Computed values

## (11-20) AgCrTe2 surface (space group R-3m), 5.9 Å thick
r²SCAN+rVV10 results
magnetic moment: 0.75 μB per atom

## Pt2Al3 (space group P-3m1), point defect Ti_Pt, 1/18 substitution
PBEsol results
density of states within about 0.4 eV of the Fermi energy: 0.292 states/eV per atom

## Pt3B2 (space group R-3c), Ga substituting for B, 1 in 16
r²SCAN results
unit-cell parameter a: 5.973 Å
unit cell dimension c: 12.17 Å
avg. dopant–NN distance (7 neighbors): 2.549 Å
volumetric strain based on volume per atom: 2.050 %

## W3MoSe7Te (space group Pm), neutral point defect V_W (site 3 of 3), 24-atom supercell, referenced to the pure elements
OFR2 results
remark: doubtful: it includes the strain energy of another functional's geometry
defect formation energy: 4.42 eV

## LaY2Fe9 (space group R-3m)
r²SCAN results
density of states within about 0.4 eV of the Fermi energy: 0.927 states/eV per atom
spin polarisation near the Fermi level: -66.42 %
maximum local spin moment: 2.666 μB

## (10-10) Ca3RhGa3Ge2 surface (space group P-62m), 11.9 Å thick
optB88-vdW results
density of states within about 0.2 eV of the Fermi energy: 0.593 states/eV per atom

## FeCoNiAl (space group F-43m)
r²SCAN results
density of states within about 0.4 eV of the Fermi energy: 0.610 states/eV per atom
spin polarisation near the Fermi level: -55.43 %
maximum local spin moment: 3.181 μB

## monoclinic InNbO4
LDA results
computed widest DOS gap near the Fermi level EF: 3.172 eV
computed energy gap between occupied and unoccupied states: 3.172 eV

## (110) Tl5Br4I surface (space group I4/mmm), 6.6 Å thick
PBEsol results
electron affinity χ: 2.63 eV

## LaRuIn (space group P31m), neutral point defect V_Ru (next to 3 In and 6 La), 27-atom supercell, referenced to the pure elements
HSE06 results
remark: doubtful: it includes the strain energy of another functional's geometry
defect formation energy: -0.29 eV

## Cs2MoBr6 (space group Fm-3m), neutral point defect V_Cs, 36-atom supercell, referenced to the pure elements
PBEsol results
defect formation energy: 3.84 eV

## CaZn2Al2, (100)-oriented film, ≈8-Å-thick layer
SOGGA results
remark: doubtful
density of states within about 0.2 eV of the Fermi energy: 0.450 states/eV per atom

## MoMnIr2 (space group P4/mmm), neutral Mo-on-Mn antisite, 32-atom cell
r²SCAN results
remark: doubtful
density of states within about 0.4 eV of the Fermi energy: 0.639 states/eV per atom
spin polarisation near the Fermi level: -9.30 %
M_tot per cell: 10.79 μB
maximum local spin moment: 2.807 μB

## LuVO4 (space group C2/c), Au substituting for Lu, 1 in 4
WC results
computed widest DOS gap near the Fermi level EF: 1.153 eV
computed energy gap between occupied and unoccupied states: 1.153 eV
measured: undoped LuVO4 (I41/amd): band gap 3.87 eV (luminescence excitation spectra)

## YSc6InSiN7 (space group P-1), pair arrangement: intermediate
r²SCAN results
unit-cell parameter a: 5.713 Å
b: 8.811 Å
unit cell dimension c: 8.943 Å
d_min(Si–Si): 4.743 Å

## Ta5Si3N (space group P6_3/mcm), neutral point defect V_Ta (8-fold site), 36-atom supercell, referenced to the pure elements
HSE06 results
remark: doubtful: it includes the strain energy of another functional's geometry
defect formation energy: 1.61 eV

## Pt2NiSi4 (space group R-3m)
BEEF-vdW results
density of states within about 0.4 eV of the Fermi energy: 0.372 states/eV per atom

## Ir2Pt (space group Cmcm), (001) surface, 9.6 Å film
HLE17 results
density of states within about 0.2 eV of the Fermi energy: 1.585 states/eV per atom

## TaVMo (space group P4/nmm)
HSE06 results
computed energy band gap: 0.00 eV

## (001) CoCu8 surface (space group I4/mmm), 3.6 Å thick
PBEsol results
remark: doubtful
density of states within about 0.2 eV of the Fermi energy: 0.610 states/eV per atom

## LaYCu2S2Te2 (space group Pc)
PBEsol results
hole conductivity effective mass (directional harmonic mean): 0.308 m_0
Voigt–Reuss–Hill shear modulus: 35.50 GPa
VRH Young's modulus: 91.23 GPa
highest phonon frequency at q = 0 for the cell used in the calculation: 306.1 1/cm
formation energy referenced to the P21/c phases of YCuSTe and LaCuSTe: 6.145 meV atom⁻¹
Hill-averaged Poisson ratio: 0.285

## (110) Au8Ag surface (space group I4/mmm), 6.1 Å thick
LDA results
work function Φ: 5.12 eV

## GaSF, 2D form
HSE12s results
remark: doubtful
electron affinity χ: 3.16 eV

## Hf5ZrC3N3 (space group P3m1), neutral point defect H_i, supercell size: 36 atoms
r²SCAN results
density of states within about 0.4 eV of the Fermi energy: 0.206 states/eV per atom